{"formula": "Cl₂H₂K₂Sr", "sg": "P4/mmm, No. 123", "case": "under an applied pressure of 4 GPa", "xc": "HSE06@PBE", "calculated lowest direct band-gap energy E_dir [eV]": 3.731}
{"formula": "SSe₃W₂", "sg": "P3̄m1, No. 164", "case": "P3̄m1 ordering, 20% unlike pairs", "xc": "SCAN", "calculated lowest direct band-gap energy E_dir [eV]": 0.908}
{"formula": "tin dioxide (SnO₂)", "sg": "P3₁21, No. 152", "observed": "SnO2 (P42/mnm): band gap = 3.6 eV (bulk)", "xc": "HSEsol", "calculated lowest direct band-gap energy E_dir [eV]": 3.276}
{"formula": "S₄TiZr", "sg": "P2₁/m, No. 11", "xc": "PW91", "calculated lowest direct band-gap energy E_dir [eV]": 0.626}
{"formula": "O₉Pb₃Ti₂Zr", "sg": "Pm, No. 6", "xc": "HSE03", "calculated lowest direct band-gap energy E_dir [eV]": 3.240}
{"formula": "BaK₂S₂", "sg": "P3̄m1, No. 164", "case": "[112̄0] axis strained uniaxially by +1%", "xc": "DFT (PBE)", "calculated lowest direct band-gap energy E_dir [eV]": 2.920}
{"formula": "O₆Si₂Sn", "sg": "C222, No. 21", "case": "under an applied pressure of 4 GPa", "xc": "HSE03", "calculated lowest direct band-gap energy E_dir [eV]": 4.820}
{"formula": "Al₅GaN₃P₃", "sg": "Cm, No. 8", "case": "+1% (001) biaxial strain", "xc": "r2SCAN meta-GGA", "calculated lowest direct band-gap energy E_dir [eV]": 0.811}
{"formula": "S₇SeW₄", "sg": "P3m1, No. 156", "case": "under an applied pressure of 1 GPa", "xc": "HSE06@PBE", "calculated lowest direct band-gap energy E_dir [eV]": 1.944}
{"formula": "alpha-lithium aluminum oxide", "case": "under an applied pressure of 12 GPa", "xc": "HSE06@PBE", "calculated lowest direct band-gap energy E_dir [eV]": 8.940}
{"formula": "GaS", "case": "sheet", "xc": "PBE0@PBE", "calculated lowest direct band-gap energy E_dir [eV]": 4.144}
{"formula": "SiGe", "sg": "P-6m2", "case": "+0.8% biaxial strain in the (0001) plane", "xc": "GW (G₀W₀@PBE)", "calculated lowest direct band-gap energy E_dir [eV]": 0.952}
{"formula": "AlBNP", "sg": "P6̄m2, No. 187", "xc": "RPBE+D3(BJ)", "calculated lowest direct band-gap energy E_dir [eV]": 0.847}
{"formula": "Ba₃I₄O₂Sr", "sg": "Cm, No. 8", "case": "[010] axis strained uniaxially by -1.2%", "xc": "DFT (PBE)", "calculated lowest direct band-gap energy E_dir [eV]": 3.301}
{"formula": "WMoSe4", "case": "sheet, +3% biaxial strain in its plane", "xc": "DFT (PBE)", "calculated lowest direct band-gap energy E_dir [eV]": 1.315}
{"formula": "BiGeSbTe₄", "case": "isolated sheet, ε_biax = +2.4% in plane", "xc": "DFT-LDA", "remark": "doubtful: the gap is so narrow that the bands may be crossed or inverted", "calculated lowest direct band-gap energy E_dir [eV]": 0.355}
{"formula": "wurtzite zinc sulphide", "case": "-2% (0001) biaxial strain", "observed": "unstrained ZnS (2H, P63mc): band gap = 3.91 eV (2 K, gap at Gamma)", "xc": "DFT (PBE)", "calculated lowest direct band-gap energy E_dir [eV]": 2.091}
{"formula": "In2AlAs3", "sg": "I-4m2", "case": "-3.6% biaxial strain in the (110) plane", "xc": "PBE+D3(BJ)", "calculated lowest direct band-gap energy E_dir [eV]": 0.375}
{"formula": "trigonal selenium", "sg": "P3₂21, No. 154", "observed": "smallest direct gap = 1.95 eV (at an unstated temperature)", "xc": "HSE06 hybrid DFT", "calculated lowest direct band-gap energy E_dir [eV]": 1.120}
{"formula": "hexagonal tungsten(VI) oxide", "sg": "P6/mmm, No. 191", "case": "[112̄0] axis strained uniaxially by +1%", "observed": "unstrained WO3 (P21/c): smallest direct gap = 3.5 eV (direct optical gap, photoelectrochemical)", "xc": "HSE06@PBE", "calculated lowest direct band-gap energy E_dir [eV]": 2.864}
{"formula": "CaC2-II", "sg": "C2/c", "xc": "HSE06 hybrid DFT", "calculated lowest direct band-gap energy E_dir [eV]": 3.921}
{"formula": "Al₂As₅Ga₂In", "sg": "I4̄m2, No. 119", "xc": "r2SCAN+D3(BJ)", "calculated lowest direct band-gap energy E_dir [eV]": 1.115}
{"formula": "rutile-type zirconium dioxide", "case": "-2.4% (100) biaxial strain", "observed": "unstrained ZrO2 (monoclinic, P21/c): smallest direct gap = 5.3 eV (electron energy loss spectroscopy)", "xc": "HSE06@PBE", "calculated lowest direct band-gap energy E_dir [eV]": 5.590}
{"formula": "InGa2P3", "sg": "Imm2", "case": "+2% biaxial strain in the (001) plane", "xc": "MS2", "calculated lowest direct band-gap energy E_dir [eV]": 1.651}